Calculations on ScGeB (I4_1md) with r²SCAN yield a mean atomic volume of 13.7 Å³/atom.
Calculations on Mg2NbN3 (P-1) with r²SCAN yield a mean atomic volume of 10.5 Å³/atom.
When CrBO3 (R-3c) is measured, the volume is 8.59 Å³/atom (diffraction). Calculations on chromium borate (R-3c) with r2SCAN+U+rVV10 yield a mean atomic volume of 8.6 Å³/atom.
As measured, LiSi (I41/a) has a volume of 15.70 Å³/atom (293 K, diffraction). With r²SCAN, we obtain for lithium monosilicide (P4/mmm) a mean atomic volume of 13.7 Å³/atom.
Calculations on Ba2Au2Pb (P4/mbm) with r²SCAN yield a mean atomic volume of 32.0 Å³/atom.
Calculations on Sc2RuAg2 (I4/mmm) with PBEsol yield a mean atomic volume of 17.2 Å³/atom.
With r²SCAN, we obtain for ScBeAlSi2 (P3m1) a mean atomic volume of 17.2 Å³/atom.
Calculations on TeSe (P3_221) with r2SCAN+D4 yield a mean atomic volume of 31.0 Å³/atom.